Calculated properties

Experimentally, SrTiN2 (P4/nmm) has a band gap of 1.63 eV (polycrystal, optical absorption edge). According to PBE0 with 14% exact exchange, SrTiN2 in P4/nmm (share: 14) has a PBE0 bandgap (14% HF exchange) of 1.78 eV.